| crystal | space group | case | functional | remark | result | experimental value |
|---|---|---|---|---|---|---|
| Sr6Pt2Pd | P-31m | - | MACE-MPA-0 (machine-learned potential) | - | second-order elastic constant C44 14.42 GPa; polycrystalline Poisson's ratio ν (Hill average) 0.301; longitudinal sound speed in the polycrystalline material 2.915 km/s; transverse acoustic velocity vT in polycrystalline form 1.556 km/s; θD from elastic constants 152.7 K | - |
| Zr3IrRhAuZn3 | P3 | Li substituting for Zn, 1/9 substitution | r²SCAN+SOC | - | near-Fermi-level density of states (DOS, window half-width ≈ 0.4 eV) 0.581 states/eV per atom | - |
| RuRh3 | I4/mmm | - | DFT (PBEsol) | - | second-order elastic constant C13 215.1 GPa; second-order elastic constant C33 500.3 GPa; second-order elastic constant C44 231.9 GPa; polycrystalline Poisson's ratio ν (Hill average) 0.245; longitudinal sound speed in the polycrystalline material 6.679 km/s; transverse acoustic velocity vT in polycrystalline form 3.881 km/s | - |
| Sc3Ir2In3 | P-62m | neutral vacant In site, 24-site supercell | DFT (r2SCAN) | - | near-Fermi-level density of states (DOS, window half-width ≈ 0.4 eV) 0.598 states/eV per atom | - |
| FrRuF6 (11-20) surface | R-3m | film thickness 4.1 Å | hybrid DFT (HSE06) | - | ⟨dNN⟩ 2.019 Å; z_max − z_min of the slab's atomic positions 2.588 Å; smallest interatomic separation 1.852 Å | - |
| Zn3Se2Te | C222 | Fe substituting for Zn (next to 3 Se and 1 Te), 1/12 substitution | DFT (r2SCAN) | - | energy of substitution 1.2 eV | - |
| CuInAl4O8 | F-43m | neutral vacant Cu site, 56-site supercell | r²SCAN+D3(BJ) | - | net spin magnetisation per cell 1 μB; maximum site-projected spin moment 0.275 μB | - |
| RuInO4 (001) surface | P2/c | film thickness 10.4 Å | hybrid DFT (HSE06) | not the ground state | magnetization M 0.3 Bohr magnetons per atom | - |
| PdAuIn2 | - | (110) film, about 12 Å thick | mBEEF | - | vacuum work function 4.6 eV | - |
| V2MoSe6 | C2/m | - | r²SCAN+D3(BJ) | - | mean atomic volume 20 Å3/atom | - |
| SnSO5 | C2/c | - | DFT (PBEsol) | - | low-frequency dielectric constant 9 | - |
| NbRu2Fe (110) surface | P4/mmm | film thickness 8.8 Å | DFT-LDA | - | magnetization M 0.9 Bohr magnetons per atom | - |
| CrNi5 | P-62m | Pd substituting for Ni (next to 3 Cr and 9 Ni), 1/30 substitution | r²SCAN+rVV10 | - | near-Fermi-level density of states (DOS, window half-width ≈ 0.4 eV) 1.196 states/eV per atom; spin polarisation in the vicinity of the Fermi level -21.27 %; net spin magnetisation per cell 33.55 μB; maximum site-projected spin moment 2.496 μB | - |
| hexagonal close-packed Ni | - | - | DFT (PBEsol) | - | mean atomic volume 10 Å3/atom | Ni (Fm-3m): volume = 10.94 Å³/atom (293 K, diffraction) |
| Pd5Sn | C2/m | In substituting for Pd (site 3 of 3), 1/30 substitution | DFT (r2SCAN) | - | energy of substitution -0.6 eV | - |
| HfRuNiSi2 | I-4m2 | neutral Ru-on-Hf antisite, 25-site supercell | DFT (PBEsol) | - | near-Fermi-level density of states (DOS, window half-width ≈ 0.4 eV) 0.512 states/eV per atom | - |
| Mg2PdBi | P4/mmm | - | DFT (PBEsol) | doubtful | mean Fermi speed 8.177 10⁵ m/s | - |
| UIr3 (111) surface | Pm-3m | film thickness 4.6 Å | DFT (r2SCAN) | - | near-Fermi-level density of states (DOS, window half-width ≈ 0.2 eV) 1.565 states/eV per atom | - |
| Li2SiSe2S | Cmc21 | - | DFT (PBEsol) | - | mean atomic volume 21 Å3/atom | - |
| SnO | Pca2_1 | Cu substituting for Sn, 1/16 substitution | r²SCAN+rVV10 | - | net spin magnetisation per cell 1 μB; maximum site-projected spin moment 0.622 μB | - |
| L12 TiAl3 | - | Cd substituting for Ti, 1/8 substitution | DFT (r2SCAN) | - | near-Fermi-level density of states (DOS, window half-width ≈ 0.4 eV) 0.485 states/eV per atom | - |
| Ti5In2 | C2/m | neutral H interstitial defect, 28-atom supercell, Ti-rich conditions | r²SCAN+D3(BJ)-ATM+SOC | doubtful: it includes the strain energy of another functional's geometry | ΔEf -0.9 eV | - |
| La4CuZn | P4/mmm | neutral Cu-on-Zn antisite, 24-atom cell | SG4 | - | near-Fermi-level density of states (DOS, window half-width ≈ 0.4 eV) 1.309 states/eV per atom | - |
| Au2AgSn | P4/mmm | Pt substituting for Ag, 1/8 substitution | DFT (r2SCAN) | - | unit-cell parameter a 3.652 Å; c-axis lattice parameter 5.753 Å; average distance from the dopant site to its 10 nearest neighbors 2.900 Å; lattice volume change on a per-atom basis -0.602 % | - |
| Sc2InS (11-20) surface | R3m | film thickness 8.8 Å | hybrid DFT (HSE06) | - | vacuum work function 2.9 eV | - |
| Hf2STe3 | C2/m | - | HSE12 | doubtful | calculated minimum direct energy gap 0.416 eV | - |
| NaBi2TaO6 | R3 | neutral vacant Ta site, 40-site supercell | DFT (r2SCAN) | - | net spin magnetisation per cell 1 μB; maximum site-projected spin moment 0.056 μB | - |
| Cs2Cu2CrTe4 | C2/m | - | hybrid DFT (HSE06) | - | near-Fermi-level density of states (DOS, window half-width ≈ 0.4 eV) 0.276 states/eV per atom; spin polarisation in the vicinity of the Fermi level 13.19 %; maximum site-projected spin moment 3.469 μB | - |
| Au5In2Sb2 (11-20) surface | P-3m1 | film thickness 8.2 Å | HISS | doubtful: it includes the strain energy of another functional's geometry | E_surf 0.4 J m-2 | - |
| Ta2Sn | I4/mmm | Pb substituting for Ta, 1/18 substitution | vdW-DF-cx | - | near-Fermi-level density of states (DOS, window half-width ≈ 0.4 eV) 0.542 states/eV per atom | - |
| Ag3Cu2 (110) surface | I4/mmm | film thickness 5.9 Å | DFT (r2SCAN) | - | E_surf 1.2 J m-2 | - |
| Sc2IrInO8 | Cmmm | neutral vacant O site (next to 1 In and 2 Sc), relative to the pure elements, supercell of 24 atoms | hybrid DFT (HSE06) | doubtful: it includes the strain energy of another functional's geometry | ΔEf 0.5 eV | - |